## AlB2 [P6/mmm, no. 191], -3% biaxial strain parallel to (0001)
PBEsol results
electronic DOS in a window of about ±0.2 eV centered on the Fermi energy: 0.126 states/eV per atom
elastic strain energy: 33.76 meV per atom
average in-plane stress (tensile positive): -21.63 GPa

## Ni [Fm-3m, no. 225]
SCAN results
electronic DOS in a window of about ±0.2 eV centered on the Fermi energy: 1.104 states/eV per atom
mean magnitude of the group velocity on the Fermi surface: 3.852 10⁵ m/s
spin polarization near EF: -75.29 %
highest spin moment of any atom: 0.882 Bohr magnetons
expt.: ordered moment 0.6 μB (for Ni, reduced to saturation at 0 K)

## InGaSbAs [P3m1]
LDA results
electronic DOS in a window of about ±0.2 eV centered on the Fermi energy: 0.106 states/eV per atom

## NbMoTe4 [P-6m2, no. 187], +1.2% biaxial strain parallel to (0001)
PBE results
electronic DOS in a window of about ±0.2 eV centered on the Fermi energy: 0.536 states/eV per atom

## B2 AgGd [Pm-3m]
PBEsol results
remark: doubtful
electronic DOS in a window of about ±0.2 eV centered on the Fermi energy: 1.087 states/eV per atom
spin polarization near EF: -14.12 %

## SrN2 [I4/mmm, no. 139]
PBEsol+D3(BJ) results
electronic DOS in a window of about ±0.2 eV centered on the Fermi energy: 0.476 states/eV per atom
mean magnitude of the group velocity on the Fermi surface: 5.410 10⁵ m/s

## Ga3NPAs [P3m1]
r²SCAN results
electronic DOS in a window of about ±0.2 eV centered on the Fermi energy: 0.077 states/eV per atom

## PdCu3InBi [P-6m2]
PBEsol results
electronic DOS in a window of about ±0.2 eV centered on the Fermi energy: 0.319 states/eV per atom